First-principles data

| formula | symmetry | case | theory | remark | result | lab value |
|---|---|---|---|---|---|---|
| V2Ag4O7 | #61 | - | HSE06+D3 | - | calculated VBM–CBM gap 2.78 eV | - |
| rutile (TiO2) | - | on the r2SCAN structure | HSE06 | on the structure from r²SCAN, of the electrons alone, at long wavelengths | real part of the refractive index 2.46; optical anisotropy Δn 0.207 | refractive index = 2.616 (rutile, at 589 nm, lower of two principal indices), size of the birefringence = 0.287 (rutile, mean value) |
| rock-salt NaCl | Fm-3m | - | rev-vdW-DF2 | - | C33 57.4 GPa; C44 12.7 GPa; C66 12.7 GPa | C44 = 12.6 GPa (rocksalt, single crystal, adiabatic), C66 = 12.8 GPa (single crystal) |
| alpha-FeP4 | #14 | - | AM05 | - | mean atomic volume 14.0 Å^3/atom | FeP4 (C2221): volume = 14.13 Å³/atom (diffraction) |
| Ag2GeS3 | Cmc21 | - | r2SCAN-L | - | mean atomic volume 22.6 Å^3/atom | volume = 22.06 Å³/atom (diffraction) |
| SmBiW2O9 | Pnma | - | HSEsol | - | mean atomic volume 13.8 Å^3/atom | volume = 14.09 Å³/atom (293 K, diffraction) |
| SiP2O7 | #205 | - | BLYP | - | E_form -2.22 eV/atom | - |
| helvine (Mn4Be3Si3O12S) | - | - | BEEF-vdW | - | unit-cell parameter a 8.351 Å | a = 8.25 Å (helvine) |
| W2ZrO8 | #198 | - | HSEsol | - | calculated smallest valence-to-conduction band separation at the same k-point 5.31 eV | band gap = 4.0 eV (powder) |
| cubic perovskite SrGeO3 | - | - | revPBE+D3 | - | static dielectric constant 24.1 | static permittivity = 100 (perovskite, approximate, powdered compact, capacitance at 100 kHz, decompressed high-pressure phase, far-IR reflectivity and capacitance) |
| K2NiF4-type RuSr2O4 | - | - | rev-vdW-DF2 | - | longitudinal sound speed 6.29 km/s; v_T 3.34 km/s; θ_Debye 464 K | Debye temperature = 465 K (300 K, from elastic constants by resonant ultrasound spectroscopy) |
| BiRbGeS4 | #14 | - | rVV10 | - | E_form -0.68 eV/atom | - |
| AlPd2 | #62 | - | rev-vdW-DF2 | - | unit-cell parameter a 5.446 Å; lattice constant b 4.074 Å; cell length c 7.824 Å | - |
| sphalerite ZnTe | - | - | r2SCAN0 | - | E_form -0.70 eV/atom | formation enthalpy = -119.2 kJ/mol (experimental value from handbooks) |
| GaDy4SbS9 | #41 | - | BLYP | - | mean atomic volume 23.9 Å^3/atom | volume = 21.73 Å³/atom (293 K, diffraction) |
| chalcopyrite ZnGeAs2 | #122 | - | vdW-DF3-opt2 | - | unit-cell parameter a 5.704 Å; cell length c 11.276 Å | a = 5.67, c = 11.14 Å (chalcopyrite) |